Calculated properties

Q: What does DFT-PBEsol give for monoclinic Y4SbP2Se (space group P2/m) (on the lattice of Y4AsP2Se) (remark: without LO-TO splitting)?
A: The top zone-centre optical mode is 319 cm-1.

Task: estimate the DFT-PBEsol result for cubic Sn4Ga3InPd4 (space group P-43m).
Answer: average volume per atom 20.3 Å³ per atom

Q: What does DFT-HSE06 give for hexagonal Ni2In2Te (space group P-6m2)?
A: The N(E) within ~0.2 eV of E_F is 0.406 states/eV per atom, the DOS spin polarization near E_F is -18.66 % and the maximum local spin moment is 0.547 μ_B.

Task: estimate the DFT-PBEsol result for tetragonal AlCu2Sc3 (space group P4/mmm) (remark: without LO-TO splitting).
Answer: top zone-centre optical mode 291 cm-1

Task: estimate the AM05 result for orthorhombic magnesium silicon nitride (+1.6% biaxial strain in the (001) plane).
Answer: mean high-frequency relative permittivity 4.375 and long-wavelength index of refraction (isotropic average) 2.092

Q: What does MS-PBEl give for tetragonal Al2Pt2La (space group I4/mmm)?
A: The formation enthalpy is -1.17 eV per atom.

Task: estimate the MS-PBEl result for rhombohedral Ti2CAs (space group R-3m).
Answer: formation enthalpy -0.86 eV per atom

Q: What does DFT-PBEsol give for tetragonal RhRu (space group P4/mmm) (remark: doubtful)?
A: The mixing energy relative to Rh and Ru in the Fm-3m structure is 3.642 meV per atom.

Task: estimate the BLYP result for trigonal PtSi4C4Sn (space group P3m1) (+1% biaxial strain in the (11-20) plane).
Answer: average volume per atom 13.9 Å³ per atom

Q: What does r2SCAN+D3(BJ) give for BiS2 (space group C2/m)?
A: The theoretical energy band gap is 1.34 eV.
Experiment gives it an optical gap of 1.1 eV (at an unstated temperature, by UV-Vis-NIR spectroscopy).

Q: What does MACE-MPA-0 (machine-learned potential) give for orthorhombic Ir2MoTi3 (space group Cmmm) (-0.5% biaxial strain in the (001) plane)?
A: The lowest ω_opt(Γ) (< 0 if imaginary) is 86.56 cm-1.

Task: estimate the PET-OMat-S (machine-learned potential) result for Cd2SiS4 (space group I-42m) (+2% uniaxial strain along [100]).
Answer: strain energy E_s 0.886 meV per atom and stress along the uniaxial loading direction (positive for tension) 0.561 GPa

Q: What does DFT-r2SCAN give for monoclinic NiCo3Rh2 (space group C2/m) (-1% uniaxial strain along [001])?
A: The magnetization M is 1.38 μ_B/atom.

Q: What does DFT (LDA) give for tetragonal Pd2HfLa (space group P4/mmm) (remark: doubtful)?
A: The Fermi velocity averaged over the Fermi surface is 3.901 10⁵ m/s.

Task: estimate the DFT-PBEsol result for NaLiAg2HfS4 (space group P-42m) (-1% biaxial strain in the (001) plane) (remark: without LO-TO splitting).
Answer: top zone-centre optical mode 423 cm-1

Q: What does HISS give for cubic Al3Mn (space group Pm-3m) (at 12 GPa)?
A: The magnetization M is 0.96 μ_B/atom.

Q: What does DFT-PBEsol give for orthorhombic Al2Ru4NbTi (space group Pmm2)?
A: The compression modulus is 211 GPa.

Task: estimate the PET-OMAD-S (machine-learned potential) result for Mg4SSe3 (space group Pm-3m) (+1.6% uniaxial strain along [110]).
Answer: directionally averaged lattice thermal conductivity κ_L at 300 K 7.591 W/m-K and isotopically pure lattice thermal conductivity κ_pure at 300 K, averaged over x, y and z 7.707 W/m-K

Task: estimate the GAM result for Cs2KMoBrF5 (space group I4mm).
Answer: magnetization M 0.30 μ_B/atom

Task: estimate the PET-OMat-S (machine-learned potential) result for tetragonal ZnAg2GeTe4 (space group I-42m).
Answer: formation enthalpy -0.18 eV per atom

Q: What does MACE-MPA-0 (machine-learned potential) give for trigonal InMoTaC (space group P-3m1)?
A: The formation enthalpy is -0.21 eV per atom.

Q: What does BLYP+D3(BJ) give for Al2O3 (space group R3m)?
A: The average volume per atom is 9.2 Å³ per atom.
Experimentally, Al2O3 (R-3c) has a volume of 8.47 Å³/atom (diffraction).

Task: estimate the DFT-HSE06 result for orthorhombic RhTa5 (space group Cmmm).
Answer: N(E) within ~0.2 eV of E_F 0.577 states/eV per atom

Task: estimate the PBEsol+DMFT result for cubic V3TiCN3 (space group Pm-3m).
Answer: largest local d moment surviving at long times in the paramagnet 0.408 μ_B, maximum short-time (τ = 0) d-shell moment 1.788 μ_B and mass enhancement m*/m 1.526